Compound, Space group, Case, expt., Method, Remark, Result
Ti2CuAl, P4/mmm, -, -, DFT (r2SCAN), -, density of states within about 0.2 eV of the Fermi level 0.877 states/eV per atom; shear modulus (Hill average) 61.74 GPa; Young's modulus (Hill average) 159.9 GPa; elastic constant C11 176.6 GPa; elastic constant C12 95.36 GPa; elastic constant C13 111.8 GPa
hexagonal yttrium disilicide, -, -, -, DFT (PBEsol), -, density of states within about 0.2 eV of the Fermi level 0.619 states/eV per atom; mean Fermi velocity 6.532 10⁵ m/s
fluorite-type AuIn2, -, -, -, WC, -, density of states within about 0.2 eV of the Fermi level 0.342 states/eV per atom; mean Fermi velocity 11.58 10⁵ m/s
C54 titanium disilicide, -, at 2 GPa, -, DFT (PBE), -, density of states within about 0.2 eV of the Fermi level 0.370 states/eV per atom
rock-salt TiC, Fm-3m, -1% uniaxial strain along [111], -, DFT (r2SCAN), -, "density of states within about 0.2 eV of the Fermi level 0.131 states/eV per atom; Drude plasma energy (mean over directions) 3.808 eV; Drude plasma energy (in the basal plane) 3.752 eV; Drude plasma energy (along c) 3.916 eV; resistivity times mean free path, ρλ (mean over directions) 23.53 10⁻¹⁶ Ω m²; resistivity times mean free path, ρλ (in the basal plane) 24.55 10⁻¹⁶ Ω m²"
AlB2-type hafnium diboride, -, "-2.4% uniaxial strain along [0001], other dimensions held", -, DFT (r2SCAN), -, "density of states within about 0.2 eV of the Fermi level 0.100 states/eV per atom; Drude plasma energy (mean over directions) 4.823 eV; Drude plasma energy (in the basal plane) 4.939 eV; Drude plasma energy (along c) 4.583 eV; resistivity times mean free path, ρλ (mean over directions) 21.98 10⁻¹⁶ Ω m²; resistivity times mean free path, ρλ (in the basal plane) 20.79 10⁻¹⁶ Ω m²"
AgAl4, I4/mmm, -, -, PBE+rVV10L, -, density of states within about 0.2 eV of the Fermi level 0.339 states/eV per atom
hcp elemental cadmium, -, -0.75% biaxial strain in the (10-10) plane, -, DFT (PBEsol), doubtful, density of states within about 0.2 eV of the Fermi level 0.220 states/eV per atom; energy relative to the unstrained cell 0.927 meV/atom
fcc copper, -, +1% uniaxial strain along [111], "unstrained Cu (Fm-3m): plasma energy = 8.88 eV (Drude fit to measured dielectric function), plasma energy = 9.3 eV (bulk, Drude parameter), plasma energy = 9.04 eV (unscreened Drude value)", PBE+D3, -, "density of states within about 0.2 eV of the Fermi level 0.294 states/eV per atom; mean Fermi velocity 11.05 10⁵ m/s; Drude plasma energy (mean over directions) 9.123 eV; Drude plasma energy (in the basal plane) 9.133 eV; Drude plasma energy (along c) 9.104 eV; resistivity times mean free path, ρλ (mean over directions) 6.566 10⁻¹⁶ Ω m²"
WVC2, P-3m1, -, -, LDA+SOC, -, density of states within about 0.2 eV of the Fermi level 0.652 states/eV per atom; mean Fermi velocity 3.312 10⁵ m/s
VZrTi2N2, Amm2, -, -, PBEsol+SOC, -, density of states within about 0.2 eV of the Fermi level 0.563 states/eV per atom
gamma-TiCu, P4/nmm, at 6 GPa, -, DFT (PBE), -, density of states within about 0.2 eV of the Fermi level 0.576 states/eV per atom; mean Fermi velocity 3.951 10⁵ m/s
hcp scandium, -, -, "shear modulus = 29.1 GPa (CRC handbook value), Young's modulus = 74.4 GPa (CRC handbook value), C11 = 99.3 GPa (295 K, measured values compiled by Hearmon), C12 = 45.7 GPa (hcp, single crystal, 298 K)", DFT (PBEsol), -, density of states within about 0.2 eV of the Fermi level 1.932 states/eV per atom; mean Fermi velocity 2.368 10⁵ m/s; shear modulus (Hill average) 34.40 GPa; Young's modulus (Hill average) 85.98 GPa; elastic constant C11 106.8 GPa; elastic constant C12 39.11 GPa
hcp elemental magnesium, P6_3/mmc, at 2 GPa, -, DFT (r2SCAN), -, "density of states within about 0.2 eV of the Fermi level 0.357 states/eV per atom; mean Fermi velocity 9.929 10⁵ m/s; Drude plasma energy (mean over directions) 7.317 eV; Drude plasma energy (in the basal plane) 7.160 eV; Drude plasma energy (along c) 7.620 eV; resistivity times mean free path, ρλ (mean over directions) 10.49 10⁻¹⁶ Ω m²"
AgAl, P3m1, on the lattice of AgIn, -, DFT (r2SCAN), doubtful, density of states within about 0.2 eV of the Fermi level 0.310 states/eV per atom; mean Fermi velocity 8.030 10⁵ m/s
L12 ScPt3, -, +4.5% uniaxial strain along [001], -, DFT (PBEsol), -, "density of states within about 0.2 eV of the Fermi level 0.685 states/eV per atom; mean Fermi velocity 3.803 10⁵ m/s; Drude plasma energy (mean over directions) 4.723 eV; Drude plasma energy (in the basal plane) 4.757 eV; Drude plasma energy (along c) 4.653 eV; resistivity times mean free path, ρλ (mean over directions) 10.34 10⁻¹⁶ Ω m²"